Calculated properties

(100) ordered Ta0.25Nb0.75N surface (#44), 5.9 Å thick
functional: PBE
density of states within about 0.2 eV of the Fermi energy: 0.674 states/eV per atom

In2SeS (Cm), sheet, 3 layers
functional: GLLB-SC
calculated Eg^dir: 2.696 eV

PdTe2 (P-3m1), (10-10) surface, 17.7 Å film
functional: PET-MAD-S 1.6 (machine-learned potential)
surface energy per unit area: 0.35 J/m2

(111) Al surface (#225), 14.0 Å thick
functional: PBE
surface energy per unit area: 0.81 J/m2
observed: Al (Fm-3m): mean surface energy = 0.98 J/m²

(10-10) Hf2CO surface (#166), 3.7 Å thick
functional: PBE
remark: doubtful: it includes the strain energy of another functional's geometry
surface energy per unit area: 2.36 J/m2

(111) L12 AlCo3 surface, 8.1 Å thick
functional: MACE-MPA-0 (machine-learned potential)
surface energy per unit area: 1.88 J/m2

(11-20) MoHfN2 surface (#187), 4.5 Å thick
functional: PBEsol
surface energy per unit area: 1.86 J/m2

(100) LaSbO4 surface (#60), 8.1 Å thick
functional: r2SCAN+D3(BJ)
calculated Eg^dir: 3.152 eV

MgCdCl4 (C2/m), sheet, 1 layer
functional: optB86b-vdW
VBM depth below vacuum: 8.02 eV

ThCoSi3 (I4mm)
functional: r2SCAN
unit cell dimension a: 4.159 angstrom
unit-cell edge length c: 9.438 angstrom

h-WO3 (#191)
functional: r2SCAN
mean atomic volume: 14.9 Å^3/atom
observed: volume = 14.99 Å³/atom (diffraction)

VTiSi4 (#11), Cr_V, on 1 of 4 sublattice sites
functional: r2SCAN
unit cell dimension a: 6.729 angstrom
b-axis lattice constant: 3.588 angstrom
unit-cell edge length c: 6.875 angstrom
mean dopant-site bond length (CN = 10): 2.571 angstrom
volume change per atom: -0.990 %

Sn2ZrSe5S, two-dimensional structure
functional: rSCAN
conduction-band effective mass: 0.56 m_e

Ag3Fe (#221)
functional: r2SCAN
remark: not the ground state; doubtful: it includes the strain energy of another functional's geometry
formation enthalpy: 0.38 eV per atom

(010) Nb2Zr surface (#69), 4.9 Å thick
functional: r2SCAN+SOC
remark: doubtful: it includes the strain energy of another functional's geometry
surface energy per unit area: 1.87 J/m2

CoCuO4 (Cmmm), (100) surface, 9.1 Å film
functional: PBEsol
remark: doubtful
total magnetic moment per atom: 0.28 Bohr magnetons per atom